First-principles data

Compound  Space group  System  Method  Volume [Å³/atom]  observed
CaAgCuCl4  P4/mmm  -  r²SCAN  23.4  -
Fe2LaSbO6  Cmc21  -  r²SCAN+U  12.3  -
V2In2Te5  P-3m1  -  r²SCAN+rVV10  30.5  -
TiNiYS5  R3  -  r²SCAN+rVV10  20.4  -
CrMg5As4  R3m  -  r²SCAN+rVV10  20.3  -
Sn2ZnCa  P21  -  r²SCAN  26.6  -
NaFe2Al2H12  P-4m2  -  r²SCAN  8.9  -
In2Ge3Sb2  Pmn21  -  r²SCAN+rVV10  29.6  -
Ti3SiO6  P21/m  -  r²SCAN+U  10.5  -
Os3ReCe2  P63/mmc  -  r²SCAN  18.3  -
TaCO4  P42/mnm  -  r²SCAN  13.4  -
Ga5Cu2O2N  Cc  -  r²SCAN  13.7  -
LuCuO3  P21/c  -  r²SCAN+U  11.9  -
PdF2  P21/c  non-spin-polarized  r²SCAN+U  14.5  PdF2 (P42/mnm): volume = 13.64 Å³/atom (diffraction)
Ba2Y2S5  Pmc21  -  r²SCAN  27.4  -
Sn3AlBa  Pnma  -  r²SCAN  30.5  -
TiGe5  Pmma  -  r²SCAN  20.5  -
Mn2La3N6  I4/mmm  -  GGA-PBEsol  13.0  -
PtSb2S4  Pnma  -  r²SCAN+rVV10  23.3  -
AlHg3CuO5  P1  -  r²SCAN+rVV10  14.4  -
MgZnAlNbO6  R3  -  r²SCAN  10.1  -
AlInBaSi  I41  -  r²SCAN  26.5  -
GeS2  P42/nmc  non-spin-polarized  r²SCAN+rVV10  22.2  GeS2 (I-42d): volume = 22.88 Å³/atom (diffraction)
GeMo2N4  Cm  -  r²SCAN  11.2  -